Zr2AlC MAX phase
functional: PBEsol
volume: 17.0 Å³/atom

HfTi2O6 in #12
functional: r2SCAN
volume: 11.5 Å³/atom

Tl2SnSeS2 in #12
functional: r2SCAN
volume: 29.3 Å³/atom

Zr5NiSb3 in #193
functional: r2SCAN
volume: 20.6 Å³/atom

In4AlAs3Se3 in #25
functional: HSE06
volume: 28.3 Å³/atom

defect chalcopyrite ZnGa2Se4
functional: HSE06
volume: 24.5 Å³/atom

CePdAs in #194
functional: r2SCAN
volume: 21.8 Å³/atom

MgCd3Se4 in P-43m
functional: r2SCAN
volume: 28.2 Å³/atom

Ru63Cu in #42
functional: PBEsol
volume: 13.3 Å³/atom

dolomite-type MnSn(BO3)2
functional: r2SCAN+U
volume: 10.1 Å³/atom
measured: volume = 10.15 Å³/atom (diffraction)

PbFeO(BO3) in #62
functional: r2SCAN+rVV10
volume: 12.3 Å³/atom
measured: volume = 12.39 Å³/atom (293 K, diffraction)

Ti3Pt in #223
functional: r2SCAN+rVV10
volume: 15.8 Å³/atom
measured: volume = 15.91 Å³/atom (diffraction)

ordered CdTe0.75Se0.25 in #215
functional: HSE06+D3
volume: 32.0 Å³/atom

Nb3Te2 in #12
functional: r2SCAN+rVV10
volume: 20.9 Å³/atom

ScGa15Te8Se32 in #82
functional: HSEsol
volume: 25.8 Å³/atom

CuTaS3 in #62
functional: r2SCAN
volume: 19.9 Å³/atom
measured: volume = 19.80 Å³/atom (diffraction)

SrO2 in #139
functional: r2SCAN+rVV10
volume: 13.7 Å³/atom
measured: volume = 13.76 Å³/atom (diffraction)

Ca5MnO6 in #12
functional: HSE06
volume: 13.3 Å³/atom

Mg in #213
functional: r2SCAN+rVV10
volume: 22.9 Å³/atom
measured: Mg (P63/mmc): volume = 23.79 Å³/atom (diffraction)

Nb5Te8 in #12
functional: r2SCAN+rVV10
volume: 25.6 Å³/atom

K4GeSe4 in #114
functional: r2SCAN+rVV10
volume: 32.6 Å³/atom

Ti2VN2 in #71
functional: r2SCAN
volume: 10.7 Å³/atom

wolframite-type MnMoO4
functional: r2SCAN+U+rVV10
volume: 11.3 Å³/atom
measured: MnMoO4 (C2/m): volume = 14.23 Å³/atom (diffraction)

Li2PdGe in #216
functional: r2SCAN+rVV10
volume: 13.5 Å³/atom

Ag12Zn12PdIn11Se36 in Cm
functional: r2SCAN+rVV10
volume: 25.6 Å³/atom

La5Zn2O2 in Ima2
functional: r2SCAN+rVV10
volume: 26.0 Å³/atom

Ca5LaPd6 in #65
functional: r2SCAN
volume: 22.1 Å³/atom

CrTaSe5 in #11
functional: r2SCAN+rVV10
volume: 21.6 Å³/atom

Sc15W16MoN48 in #1
functional: r2SCANh
volume: 11.5 Å³/atom

Sc2Ni3IrGe4 in #99
functional: r2SCAN
volume: 15.4 Å³/atom

LiMnHfSe4 in #74
functional: r2SCAN
volume: 23.2 Å³/atom

Sr3Cu2O6 in #139
functional: r2SCAN
volume: 13.3 Å³/atom